DFT results

LiRbCl<sub>2</sub> in P4/nmm, tetragonal, Br-for-Cl substitution (4-fold site), 3.12% Br doping by vdW-DF-C09 → computed widest gap near the Fermi level 4.726 eV, computed gap between filled and empty levels 4.726 eV
BiCuBaTe<sub>3</sub> in P-1, triclinic, neutral Bi-site vacancy, 36-atom simulation cell by DFT-HSE06 → computed widest gap near the Fermi level 1.540 eV, computed gap between filled and empty levels 0.000 eV
CuBC<sub>4</sub>N<sub>4</sub> in P-43m, cubic, Ga-for-N substitution, 1/16 substitution by rMS-RPBEl → computed widest gap near the Fermi level 1.647 eV, computed gap between filled and empty levels 1.647 eV
beta-Ga<sub>2</sub>Se<sub>3</sub>, Nb-for-Ga substitution (site 2 of 2), 1/12 substitution by CAM-B3LYP → computed widest gap near the Fermi level 4.144 eV, computed gap between filled and empty levels 4.144 eV, net spin moment of the cell 2 μB, largest spin moment on one atom 1.339 μB [experiment: undoped Ga2Se3 (β, Cc): band gap 1.96 eV (300 K, indirect, electroabsorption)]
Al<sub>2</sub>In<sub>4</sub>P<sub>5</sub>Sb in P1, triclinic, neutral Al antisite on the In site (site 4 of 4), 48-atom simulation cell by DFT-r2SCAN → computed widest gap near the Fermi level 1.015 eV, computed gap between filled and empty levels 1.015 eV
ZrSr<sub>2</sub>O<sub>4</sub> in Pbam, orthorhombic by BLYP → computed widest gap near the Fermi level 3.700 eV, computed gap between filled and empty levels 3.700 eV
PtHf<sub>2</sub>S<sub>6</sub> in P-3m1, trigonal, neutral Hf antisite on the Pt site, 36-atom simulation cell by HSE06+D3(BJ) → computed widest gap near the Fermi level 1.478 eV, computed gap between filled and empty levels 1.478 eV
Al<sub>3</sub>InP<sub>4</sub> in P-4m2, tetragonal by DD-RSH-CAM → computed widest gap near the Fermi level 2.380 eV, computed gap between filled and empty levels 2.380 eV
WCl<sub>3</sub>Br in C2/m, monoclinic, I-for-Cl substitution (2-fold site), 2.78% I doping by evGW0@r2SCAN → computed widest gap near the Fermi level 1.484 eV, computed gap between filled and empty levels 1.484 eV
RbScGeBr6 in P312, Ti substituting for Sc, 1 in 6 by DD-RSH-CAM (remark: doubtful) → computed widest gap near the Fermi level 4.604 eV
α-V<sub>2</sub>O<sub>5</sub> by DSH → computed widest gap near the Fermi level 4.209 eV, computed gap between filled and empty levels 4.209 eV [experiment: optical gap 2.31 eV (powder, diffuse reflectance)]
Al<sub>7</sub>P<sub>6</sub>Sb in R3, rhombohedral by DFT-r2SCAN → computed widest gap near the Fermi level 1.751 eV, computed gap between filled and empty levels 1.751 eV
hexagonal WSi2 in P6222, Sn substituting for Si, 2.78% Sn by HISS → computed widest gap near the Fermi level 0.467 eV, computed gap between filled and empty levels 0.467 eV [experiment: WSi2 (hexagonal, P6222): band gap 0.4 eV (film, thermal gap from intrinsic region above 800 K, metastable phase, sheet resistivity vs temperature)]
ZnInBr<sub>3</sub> in P1, triclinic by DFT-HSE06 → computed widest gap near the Fermi level 3.443 eV, computed gap between filled and empty levels 3.443 eV
AlScLa<sub>2</sub>O<sub>6</sub> in P2<sub>1</sub>/c, monoclinic, Pb-for-Al substitution, 1/4 substitution by r2SCAN+rVV10 → computed widest gap near the Fermi level 2.243 eV, computed gap between filled and empty levels 0.000 eV
orthorhombic CuGeO<sub>3</sub> by HSE06+D3(BJ) (remark: not the ground state) → computed widest gap near the Fermi level 3.346 eV, computed gap between filled and empty levels 3.346 eV, largest spin moment on one atom 0.775 μB [experiment: optical gap 3.5 eV (roughly, at an unstated temperature, from the absorption edge)]
InSc<sub>4</sub>Y<sub>3</sub>N<sub>8</sub> in Cm, monoclinic by optB86b-vdW → computed widest gap near the Fermi level 0.515 eV, computed gap between filled and empty levels 0.515 eV
Sn<sub>3</sub>Si<sub>5</sub>Ge<sub>8</sub> in I-4, tetragonal, B-for-Si substitution (site 2 of 3), 1/10 substitution by DFT-HSE06 → computed widest gap near the Fermi level 0.804 eV, computed gap between filled and empty levels 0.000 eV
Zn<sub>2</sub>Hg<sub>3</sub>MgS<sub>6</sub> in Cm, monoclinic, Al-for-Zn substitution (site 1 of 2), 1/6 substitution by DFT-HSE06 → computed widest gap near the Fermi level 1.616 eV, computed gap between filled and empty levels 0.000 eV
CdZn2O3 in P21 by HLE17 → computed widest gap near the Fermi level 1.672 eV, computed gap between filled and empty levels 1.672 eV
TiS<sub>2</sub> in I4<sub>1</sub>/amd, tetragonal by LC-ωPBE → computed widest gap near the Fermi level 4.790 eV, computed gap between filled and empty levels 4.790 eV [experiment: TiS2 (C6 (CdI2 type), P-3m1): optical gap 0.7 eV (298 K, near-stoichiometric, slightly Ti-rich)]
chalcopyrite GaAgS<sub>2</sub> in I-42d, tetragonal, I-for-S substitution, 1/16 substitution by DFT (LDA) → computed widest gap near the Fermi level 0.698 eV, computed gap between filled and empty levels 0.000 eV [experiment: undoped GaAgS2 (chalcopyrite, I-42d): band gap 2.75 eV]
TlAlI4 in P21/c, Se substituting for I (site 1 of 4), 1 in 16 by TASK → computed widest gap near the Fermi level 4.181 eV, computed gap between filled and empty levels 0.704 eV
AlGa<sub>2</sub>PAs<sub>2</sub> in Cm, monoclinic by DFT-r2SCAN → computed widest gap near the Fermi level 1.729 eV, computed gap between filled and empty levels 1.729 eV